Calculated properties

| Crystal | Symmetry | Case | Functional | Remark | Result | experiment |
|---|---|---|---|---|---|---|
| GaAl₂Sb₂As | P3m1 | Si_Sb (next to 1 Al and 3 Ga), 1 of 8 replaced | DFT (PBE) | - | a-axis length 4.236 Å; unit-cell edge length c 10.49 Å; mean dopant-site bond length (CN = 4) 2.442 Å; change in average atomic volume -2.484 % | - |
| NaLiNb₂O₆ | R3 | - | DFT (PBE) | doubtful: it includes the strain energy of another functional's geometry | E_mix (ref. LiNbO₃ and NaNbO₃, both R-3) 9.014 meV atom⁻¹ | - |
| C54 TiSi₂ | - | (001) surface plane, film thickness 4.3 Å | DFT-LDA | - | WF 4.23 eV | TiSi2 (Fddd): work function 3.95 eV |
| CdF₂ | - | ultrathin sheet | HSE06 hybrid DFT | - | electron affinity χ 4.41 eV | - |
| WMo3Se2Te6 | P3m1 | neutral Mo vacancy (site 1 of 3), 36-atom cell, from the pure elements | SevenNet-0 (machine-learned potential) | doubtful: it includes the strain energy of another functional's geometry | E_form 2.26 eV | - |
| LaSbTe | - | (100)-oriented slab, ~9 Å thick, indexed on the ordered crystal's axes | DFT (PBE) | - | ionization potential 4.34 eV | - |
| Al2TeSe | - | sheet | DFT (PBEsol) | - | average in-plane Young's modulus of the sheet 62.48 N/m | - |
| MnFe | P4/mmm | (110) surface, 3.4 Å film | DFT (PBEsol) | doubtful | average DOS within approximately ±0.2 eV of the Fermi level 2.095 states/eV per atom | - |
| TiVO4 | Cmmm | (010) surface, 6.4 Å film | r2SCAN meta-GGA | - | total magnetic moment per atom 0.17 Bohr magnetons per atom | - |
| cubic BaF2 | Fm-3m | (111) surface, 10.8 Å film | HSE06@PBE | - | calculated energy band gap 8.04 eV | bulk BaF2 (Fm-3m): band gap 10.6 eV (probably a direct gap, at 298 K, by two-photon absorption) |
| Al2GaB3N6 | Cm | - | DFT (PBEsol) | doubtful | CBM effective mass 0.42 m0 | - |
| Si5Ge3Sn2 | Imm2 | - | DFT (PBEsol) | - | volume 23.4 A^3/atom | - |
| KCo₂In₉ | P6/mmm | - | r2SCAN meta-GGA | - | average DOS within approximately ±0.4 eV of the Fermi level 0.291 states/eV per atom | - |
| stishovite (SiO₂) | P4₂/mnm | (001) surface plane, film thickness 4.0 Å | PW91 | - | ionization potential 7.09 eV | SiO2 (amorphous): ionisation energy 9.4 eV |
| NiGe | - | (001)-oriented slab, about 9 Å thick, with silicon in place of the outermost germanium | DFT (PBE) | - | WF 4.40 eV | - |
| Y4SeSTe4 | Imm2 | Bi substituting for Te (site 1 of 2), 1 in 12 | r2SCAN meta-GGA | - | net spin magnetic moment per cell 1 μB; maximum local spin moment 0.241 μB | - |
| Cd₆SSe₅ | Cm | V_Cd⁰ (site 2 of 6), calculated in a cell of 24 atoms | PBEsol+D3(BJ) | doubtful: the moment doesn't fit the electron count, so bands are partly filled on this k-mesh | calculated widest DOS gap near the Fermi level EF 0.631 eV; calculated E_LUMO − E_HOMO 0.000 eV | - |
| PdTaNbS₆ | Cm | - | DFT (PBEsol) | doubtful: it includes the strain energy of another functional's geometry | formation energy -0.94 eV per atom | - |
| CoMg₃ZnO₅ | Imm2 | - | rigid-ion Morse (force field) | - | volume 9.4 A^3/atom | - |
| BaSrTiNbO₆ | Pmmm | - | MACE-MPA-0 (machine-learned potential) | - | incompressibility 162 GPa | - |
| AlN | Fm-3m | (001) surface plane, film thickness 6.1 Å | PBEsol+D3 | doubtful: it includes the strain energy of another functional's geometry | specific surface energy 1.96 J m-2 | - |
| Ru₂CoCuAl₈ | P4/mmm | - | DFT (PBE) | - | a-axis length 6.002 Å; unit-cell edge length c 5.481 Å | - |
| Al₃InPAs₃ | Pm | - | revPBE | - | calculated energy band gap 1.44 eV | - |
| Mo₂CuNiAl₈ | P4/mmm | - | WC | doubtful: it includes the strain energy of another functional's geometry | E_mix (ref. MoCuAl₄ and MoNiAl₄, both I4/mmm) -14.86 meV atom⁻¹ | - |